## ReMoO6 [P4/nmm], (001) in-plane biaxial strain of -3%
DFT (PBE) results
calculated band gap: 0.0 eV

## Hf2Ti2CN3 [R3m]
AM05 results
density of states within about 0.2 eV of the Fermi level: 0.361 states/eV per atom

## GdYN2 [P-6m2], 10 GPa
HSEsol results
largest spin moment on one atom: 6.849 μB

## Ga2NP [R3m]
MACE-MPA-0 (machine-learned potential) results
formation energy: -0.2 eV per atom

## hcp Li [P6_3/mmc]
DFT (PBE) results
remark: without LO-TO splitting
highest zone-center phonon frequency: 318 cm⁻¹

## ordered AlP0.5As0.5 [Cc]
rSCAN results
remark: doubtful: it includes the strain energy of another functional's geometry
energy relative to the Cm order: 0.001 meV/atom

## Li2ZrN2 [P-3m1]
DFT (PBEsol) results
lattice constant a: 3.260 Å
lattice constant c: 5.423 Å
density: 4.428 g/cm³
mean distance to the nearest neighbour: 2.106 Å
shortest distance from Li to its first shell of neighbours: 2.073 Å
longest distance from Li to its first shell of neighbours: 2.272 Å
measured: a = 3.285, c = 5.461 Å (powder diffraction)

## ordered Sn0.25Si0.75C [Amm2], +1.6% strain along the [100] axis, no transverse cell relaxation
DFT (PBEsol) results
mean electron effective mass: 0.29 electron masses

## ordered Ga1.5Al0.5O3 [Cm]
PBE+D3(BJ) results
hole mass (harmonic mean over directions): 3.898 m_e

## PbSiC2 [P3m1], (0001) in-plane biaxial strain of -1%
GW (G0W0@PBEsol) results
calculated band gap: 1.1 eV

## MnFePtNi [Pmmm], +0.8% biaxial strain in the (010) plane
WC results
net magnetic moment: 1.8 μB per atom

## Mn2FeNi9 [Cmmm]
DFT (PBEsol) results
density of states within about 0.4 eV of the Fermi level: 0.862 states/eV per atom
spin polarisation near the Fermi level: -9.96 %
largest spin moment on one atom: 3.100 μB

## Al2SeS [P-6m2]
PET-OMAD-S+D3(BJ) (machine-learned potential) results
remark: without LO-TO splitting
highest zone-center phonon frequency: 487 cm⁻¹

## TiF2Cl2 [Cmmm], (010) in-plane biaxial strain of -0.5%
DFT (LDA) results
remark: doubtful
hole mass (harmonic mean over directions): 1.414 m_e

## HfZrS2Se2 [C2]
DFT (PBEsol) results
lowest optical phonon at the zone centre (negative if imaginary): 42.49 cm⁻¹
mean electronic relative permittivity: 6.051
long-wavelength refractive index (mean over directions): 2.460

## V2Co9Ni3As7 [P-6]
DFT (PBE) results
volume: 13 Å³ per atom

## hcp Al [P63/mmc]
DFT (PBE) results
volume: 17 Å³ per atom
measured: Al (Fm-3m): volume = 16.41 Å³/atom (diffraction)

## Ca2BiTaO6 [P2_1/c]
DFT (PBEsol) results
shortest distance from Bi to its first shell of neighbours: 2.237 Å
longest distance from Bi to its first shell of neighbours: 2.250 Å

## CdHg2S3 [Imm2]
MACE-MPA-0 (machine-learned potential) results
remark: without LO-TO splitting
highest zone-center phonon frequency: 254 cm⁻¹

## GeBi2S2Te2 [Imm2], at the lattice parameters of GeIn2S2Te2
DFT (r2SCAN) results
calculated band gap: 0.0 eV

## YScGaN3 [Imm2]
DFT (PBEsol) results
mean electron effective mass: 0.34 electron masses

## Sn2BiTaO6 [Pmm2]
TPSS results
mean electron effective mass: 0.64 electron masses

## ordered Cd0.5Mg0.5S [P-6m2]
rev-vdW-DF2 results
formation energy: -0.9 eV per atom

## Ga2AsBr [R3m], (0001) in-plane biaxial strain of -0.5%
DFT (LDA) results
volume: 26 Å³ per atom

## LuAl3O6 [R3]
DFT (r2SCAN) results
calculated smallest direct gap: 5.986 eV

## ScAlO3 [R3], R3 site ordering, fraction of unlike pairs = 62%
DFT (PBEsol) results
volume: 10 Å³ per atom
measured: ScAlO3 (Pnma): volume = 9.30 Å³/atom (diffraction)

## GaAl2Sb3 [P3m1]
DFT (r2SCAN) results
volume: 29 Å³ per atom

## MnTe [P63/mmc], +2% biaxial strain in the (11-20) plane
DFT (PBEsol) results
remark: doubtful
lattice constant c: 6.313 Å
longest distance from Mn to its first shell of neighbours: 3.157 Å
measured: unstrained MnTe (NiAs type, P63/mmc): a = 4.12, c = 6.7 Å (composition may deviate from nominal)

## Cd5ZnSSe5 [Cm]
DFT (r2SCAN) results
mean electron effective mass: 0.11 electron masses

## ordered Hg0.5Zn0.5S [P3m1], at the lattice parameters of HgZnSe2
hybrid DFT (HSE06) results
calculated band gap: 1.0 eV

## M'-YTaO4 [P2/c], 5 GPa
PBE0@PBE results
calculated smallest direct gap: 7.069 eV
measured: YTaO4 (C2/c) at ambient pressure: band gap = 5.0 eV (transmittance)

## AuSn8Sb [C222], (001) in-plane biaxial strain of -2.4%
DFT (r2SCAN) results
remark: doubtful: the k-mesh, or the interpolation on it, may be too coarse
density of states within about 0.2 eV of the Fermi level: 0.457 states/eV per atom